Co2CrAl (space group Fm-3m), u: 0.1, j: 0.0, double counting: fixed, kelvin: 600, wavelength: 365 | r²SCAN+DMFT at 600 K with U = 0.1 eV, J = 0 eV and a fixed double counting | paramagnet's gap in DMFT's optics: 0.0 eV | reflectance at 365 nm by DMFT: 63 % | absorption coefficient at 365 nm by DMFT: 118.9 per μm | weight of the conductivity under 0.5 eV by DMFT, as a share of the bands': 99 % | solar absorptance of a metal's flat surface by DMFT: 39 % | daylight transmittance of a metal's 10 nm film by DMFT: 10 % [expt.: Co2CrAl (L2_1, Fm-3m): band gap = 0 eV (metallic, no gap)]
CdAlSbTe (space group R3m), no spin | r²SCANh | calculated band gap: 0.0 eV
BaGa(BO3)F2 (space group P-62c) | r²SCAN | energy of formation: -3.1 eV per atom
Ruddlesden-Popper SrSm2Al2O7 | r²SCAN | shear modulus: 114 GPa | Young's modulus: 285 GPa [expt.: shear modulus = 109.1 GPa (polycrystal, sound velocity), Young's modulus = 252.3 GPa (polycrystal, 94.8% dense, sound velocity)]
CaAs2O6 (space group P-31m) | r²SCAN | lattice thermal conductivity along a at 300 K by the Boltzmann equation in r2SCAN: 21.72 W/(m K) | lattice thermal conductivity along b at 300 K by the Boltzmann equation in r2SCAN: 21.72 W/(m K) | lattice thermal conductivity along c at 300 K by the Boltzmann equation in r2SCAN: 7.75 W/(m K) | free path beyond which half of the heat is carried at 300 K by the Boltzmann equation in r2SCAN: 35.3 nm | mean lattice thermal conductivity with one isotope of each element at 300 K by the Boltzmann equation in r2SCAN: 17.22 W/(m K) | share of the heat-carrying phonons' scattering that is by four-phonon collisions at 300 K by the Boltzmann equation in r2SCAN: 3.5 %
ScAl3N4 (space group Cm), temperature: 300, grain: 20, mass of: Al, mass: 69.7 | Boltzmann equation in r²SCAN, with Al's mass set to 69.7 | share of the lattice thermal conductivity that is tunnelling between modes at 300 K by the Boltzmann equation in r2SCAN, with one element's mass changed: 0.00 % | share of the heat-carrying phonons' scattering that is by four-phonon collisions at 300 K by the Boltzmann equation in r2SCAN, with one element's mass changed: 2.0 % | free path beyond which half of the heat is carried at 300 K by the Boltzmann equation in r2SCAN, with one element's mass changed: 139.8 nm | lattice thermal conductivity along a at 300 K by the Boltzmann equation in r2SCAN, with one element's mass changed: 68.46 W/(m K) | lattice thermal conductivity along b at 300 K by the Boltzmann equation in r2SCAN, with one element's mass changed: 90.64 W/(m K) | lattice thermal conductivity along c at 300 K by the Boltzmann equation in r2SCAN, with one element's mass changed: 61.35 W/(m K)
Cs2SnBr6 (space group Fm-3m) | Boltzmann equation in r²SCAN | mean width of the phonons, as a share of their frequency, at 300 K by the Boltzmann equation in r2SCAN: 8.57 %
MgHgTe2 (space group I-42d), temperature: 600, bands: hse06, carriers: electrons, doping: 19 | perturbation theory (r²SCAN) | electronic permittivity, as AMSET was given it: 7.6